First-principles data

Calculations on NaRbHI (P4mm) (uniaxially strained by +1% along [001]) with SevenNet-0 (machine-learned potential) yield a volume of 35.6 Å3/atom. With MACE-MPA-0 (machine-learned potential), we obtain for NaNdBiI (P4/mmm) a shear modulus (VRH average) of 16.35 GPa, a modulus of elasticity (Hill average) of 42.49 GPa, a second-order elastic constant C11 of 60.47 GPa, a second-order elastic constant C12 of 36.03 GPa, a second-order elastic constant C13 of 15.73 GPa and a second-order elastic constant C33 of 63.17 GPa. Calculations on γ-pentaniobium trisilicide with LDA (remark: doubtful: the average over energy may be far from the value at the Fermi level itself, and can even change the other way) yield a DOS near E_F (about ±0.4 eV) of 0.710 states/eV per atom. Calculations on Sn₂SrPbO₆ (P4/mmm) with PBE yield a formation energy per atom of -1.76 eV/atom. With PBEsol, we obtain for aluminum(III) oxide (R3m) ((0001)-plane biaxial strain: +1.5%, cell clamped out of plane) a computed min. direct gap of 3.761 eV. Measurements on unstrained Al2O3 (R-3c) find a band gap of 8.8 eV. With SevenNet-0 (machine-learned potential), we obtain for β-tungsten silicide a formation energy per atom of -0.38 eV/atom. When WSi2 (C11 tetragonal, I4/mmm) is measured, the formation enthalpy is -22 kcal/mol. With PET-OMAD-S (machine-learned potential), we obtain for NbInC₂ (P6₃mc) a volume of 15.1 Å3/atom. Calculations on SnSi₅C₆ (P31m) with r2SCAN (remark: without LO-TO splitting) yield an ω_max(Γ) of 876 1/cm. With GFN1-xTB (tight binding), we obtain for Al₃GaInP₅ (Imm2) a B_0 of 71 GPa. With PET-OMAD-S (machine-learned potential), we obtain for CsCl-type ZnY a longitudinal wave velocity of the polycrystalline aggregate of 4.118 km s⁻¹, a polycrystalline transverse sound velocity of 2.269 km s⁻¹ and a Debye characteristic temperature from elastic data of 269.4 K. Experimentally, it has a Debye temperature of 307 K (from the elastic constants, on a single crystal). With PET-OMat-S (machine-learned potential), we obtain for GeSnSSe (R3m) (-2% biaxial strain in the (0001) plane) a volume of 24.6 Å3/atom. Calculations on LiCsSO (P3m1) with SevenNet-0 (machine-learned potential) yield a volume of 26.7 Å3/atom.